DFT results

formula  symmetry  case  theory  remark  result  expt.
Ga5AlSn  P4/mmm  neutral Ga-on-Sn antisite, 28-atom cell, from the pure elements  DFT-PBEsol  -  E<sub>f</sub> 0.10 eV  -
hexagonal MgB<sub>2</sub>  -  -  r2SCAN+rVV10  -  mean density of states in a window of roughly ±0.4 eV centred on E<sub>F</sub> 0.213 states/eV per atom  -
Ti<sub>2</sub>Pt<sub>2</sub>CoCu<sub>3</sub>  Pm, #6  -  DFT (r2SCAN)  -  average distance between Cu and its 12 nearest neighbours 2.648 Å; average distance between Co and its 12 nearest neighbours 2.648 Å  -
CdSn<sub>2</sub>O<sub>2</sub>Br<sub>2</sub>  -  two-dimensional crystal  LAK  -  IP 6.06 eV  -
kawazulite (Bi<sub>2</sub>Te<sub>2</sub>Se)  -  I replacing Se (ISe), 1 in 7  DFT (LDA)  -  calculated occupied-unoccupied gap 0.000 eV  -
Ca<sub>4</sub>Zn<sub>3</sub>In  I4/mmm, #139  neutral Zn vacancy (VZn) (site 2 of 2), 32-atom cell, from the pure elements  DFT (LDA)  doubtful: it includes the strain energy of another functional's geometry  E<sub>f</sub> 0.72 eV  -
GaBPSb  Cm, #8  neutral B vacancy (VB) (site 3 of 3), 24-atom cell  DFT-PBEsol  -  mean density of states in a window of roughly ±0.4 eV centred on E<sub>F</sub> 0.163 states/eV per atom  -
scheelite-type LuVO4  I41/a  Au substituting for V, 1 in 4  hybrid DFT (HSE06)  -  calculated widest DOS gap near the Fermi level E<sub>F</sub> 2.648 eV; calculated occupied-unoccupied gap 2.648 eV  undoped LuVO4 (I41/amd): band gap 3.87 eV (luminescence excitation spectra)
Ba<sub>4</sub>PtO<sub>6</sub>  R-3c, #167  Nb replacing Pt (NbPt), 1 in 4  DD-r2SCANH  -  net spin magnetisation per cell 1 Bohr magnetons; maximum site-projected spin moment 0.313 Bohr magnetons  -
Hf5Fe4Ga  P4/mmm  (101) surface, 9.2 Å film  DFT-PBEsol  doubtful  mean nearest-neighbor separation 2.584 Å; slab thickness between the outermost nuclei 8.268 Å; shortest interatomic contact 2.482 Å  -
KGeO<sub>6</sub>I(11-20) surface  P312, #149  5.0 Å film  hybrid DFT (HSE06)  -  electron affinity χ 4.03 eV  -
HfTiN  P3m1, #156  C replacing N (CN), 1 in 9  hybrid DFT (HSE06)  -  mean density of states in a window of roughly ±0.4 eV centred on E<sub>F</sub> 0.524 states/eV per atom  -
Y3PtAu2In3  P31m  neutral Y-on-In antisite, 27-atom cell  DFT (LDA)  -  mean density of states in a window of roughly ±0.4 eV centred on E<sub>F</sub> 0.547 states/eV per atom  -
Ru2B3  P63/mmc  Ga substituting for Ru, 6.25% Ga  hybrid DFT (HSE06)  -  mean density of states in a window of roughly ±0.4 eV centred on E<sub>F</sub> 0.152 states/eV per atom  -
Sr4Ti4O11  Pmm2  neutral O vacancy (site 5 of 5), 38-atom cell, from the pure elements  hybrid DFT (HSE06)  doubtful: it includes the strain energy of another functional's geometry  E<sub>f</sub> 5.90 eV  -
Cs<sub>2</sub>AlF<sub>5</sub>  P4/mmm, #123  -  MGGAC  -  m<sub>e</sub>* 0.69 m₀  -
Ta<sub>8</sub>Co(110) surface  I4/mmm, #139  6.8 Å film  N12  -  calculated electronic band gap 0.00 eV  -
V<sub>3</sub>Cu<sub>2</sub>(001) surface  I4/mmm, #139  6.9 Å film  GAM  -  mean density of states in a window of roughly ±0.2 eV centred on E<sub>F</sub> 1.403 states/eV per atom  -
CoNi<sub>2</sub>Au<sub>3</sub>Sn<sub>6</sub>  C2/m, #12  Pd replacing Ni (PdNi), 16.7% Pd  DFT (r2SCAN)  -  mean density of states in a window of roughly ±0.4 eV centred on E<sub>F</sub> 0.447 states/eV per atom  -
YSc<sub>2</sub>Ga<sub>3</sub>N<sub>6</sub>  C2/m, #12  neutral N vacancy (VN) (site 1 of 2), 36-atom cell, from the pure elements  PET-OMat-S+D3(BJ) (machine-learned potential)  -  E<sub>f</sub> 3.10 eV  -
WAlO<sub>4</sub>  C2/m, #12  Ag replacing W (AgW), 1 in 8  TPSS  -  net spin magnetisation per cell 1 Bohr magnetons; maximum site-projected spin moment 0.470 Bohr magnetons  -
ZnTe  P6<sub>4</sub>22, #181  As replacing Zn (AsZn), 1 in 12  DFT-PBEsol  doubtful: the moment doesn't fit the electron count, so bands are partly filled on this k-mesh  net spin magnetisation per cell 0.778 Bohr magnetons; maximum site-projected spin moment 0.257 Bohr magnetons  -
NbNiSi<sub>2</sub>(100) surface  P4/nmm, #129  3.5 Å film  DFT-PBEsol  -  work function Φ 4.68 eV  -
TaNb<sub>2</sub>WS<sub>8</sub>  Pmm2, #25  Br replacing S (BrS) (next to 1 Nb and 2 Ta), 1 in 16  HISS+SOC  -  mean density of states in a window of roughly ±0.4 eV centred on E<sub>F</sub> 0.283 states/eV per atom  -